Calculated properties

We ran LDA on Hf2CSn MAX phase and found that its DOS near E_F (about ±0.2 eV) is 0.383 states/eV per atom.
When ordered Ta0.5Nb0.5Mo (C2/m) is calculated with PBEsol, the DOS near E_F (about ±0.2 eV) is 0.668 states/eV per atom, the Fermi velocity averaged over the Fermi surface is 6.754 10⁵ m/s, the modulus of rigidity (Hill average) is 83.95 GPa, the Hill Young's modulus E_H is 225.3 GPa, the direction-averaged Drude plasma frequency is 8.003 eV and the product of resistivity and electron mean free path, averaged over directions is 6.619 10⁻¹⁶ Ω m².
When Ni2Au (Fd-3m) is calculated with PBEsol+SOC, the DOS near E_F (about ±0.2 eV) is 1.035 states/eV per atom.
We ran PBEsol on ZrTaC (R3m) (on the lattice of TiTaC) and found that its DOS near E_F (about ±0.2 eV) is 0.588 states/eV per atom, its Fermi velocity averaged over the Fermi surface is 4.325 10⁵ m/s, its direction-averaged Drude plasma frequency is 5.225 eV, its basal-plane Drude plasma energy ħω_p is 5.098 eV, its free-carrier plasma energy in the c direction is 5.469 eV and its product of resistivity and electron mean free path, averaged over directions is 9.640 10⁻¹⁶ Ω m².
We ran SCAN on BaMgPt2Zn (I-4m2) and found that its DOS near E_F (about ±0.2 eV) is 0.335 states/eV per atom.
When Fe2Pd3Ni (C2/m) is calculated with WC, the DOS near E_F (about ±0.2 eV) is 0.912 states/eV per atom, the spin polarization P close to the Fermi level is -67.97 % and the largest atomic spin magnetic moment is 3.039 μ_B.
When YPt5As (P4/mmm) is calculated with revTPSS, the DOS near E_F (about ±0.2 eV) is 0.276 states/eV per atom.
We ran LDA on ordered Hf0.5Zr1.5Hg (P4mm) (on the lattice of HfZr3Pt2) and found that its DOS near E_F (about ±0.2 eV) is 1.041 states/eV per atom.
We ran r2SCAN+rVV10 on Heusler MnIr2Al (Fm-3m) and found that its DOS near E_F (about ±0.2 eV) is 0.559 states/eV per atom, its Fermi velocity averaged over the Fermi surface is 3.319 10⁵ m/s, its spin polarization P close to the Fermi level is 89.17 % and its largest atomic spin magnetic moment is 3.682 μ_B.
Experiment gives Hf0.5Zr0.5B2 (alloy, P6/mmm) a Young's modulus of 528.2 GPa (98% dense, micro-indentation). When ordered Hf0.5Zr0.5B2 (P6/mmm) is calculated with PBEsol, the DOS near E_F (about ±0.2 eV) is 0.108 states/eV per atom, the modulus of rigidity (Hill average) is 248.5 GPa, the Hill Young's modulus E_H is 563.3 GPa, the stiffness matrix element C11 is 602.9 GPa, the stiffness matrix element C12 is 64.87 GPa and the stiffness matrix element C13 is 127.7 GPa.
When NbN (niobium nitride) (R3m) is calculated with r2SCAN+SOC, the DOS near E_F (about ±0.2 eV) is 0.406 states/eV per atom and the Fermi velocity averaged over the Fermi surface is 3.453 10⁵ m/s.
When Sc2SiTe (R-3m) (-1% biaxial strain in the (10-10) plane) is calculated with PBEsol, the DOS near E_F (about ±0.2 eV) is 0.221 states/eV per atom, the Fermi velocity averaged over the Fermi surface is 5.758 10⁵ m/s, the E_strain is 1.765 meV atom⁻¹ and the half-trace of the in-plane stress tensor (compression negative) is -1.284 GPa.
We ran rev-vdW-DF2 on CdB (R-3m) (on the lattice of MgB) and found that its DOS near E_F (about ±0.2 eV) is 0.246 states/eV per atom and its Fermi velocity averaged over the Fermi surface is 9.875 10⁵ m/s.
We ran mBEEF on Ba2ZnCd (P4/mmm) and found that its DOS near E_F (about ±0.2 eV) is 0.779 states/eV per atom and its Fermi velocity averaged over the Fermi surface is 5.259 10⁵ m/s.
We ran r2SCAN+D3(BJ)-ATM on YTi5Al4 (P4/mmm) (on the lattice of YSc5Al4) and found that its DOS near E_F (about ±0.2 eV) is 0.950 states/eV per atom, its spin polarization P close to the Fermi level is 36.71 % and its largest atomic spin magnetic moment is 1.262 μ_B.
When HfTaTi2N4 (I4/mmm) (on the lattice of HfZrTi2N4) is calculated with r2SCAN, the DOS near E_F (about ±0.2 eV) is 0.452 states/eV per atom.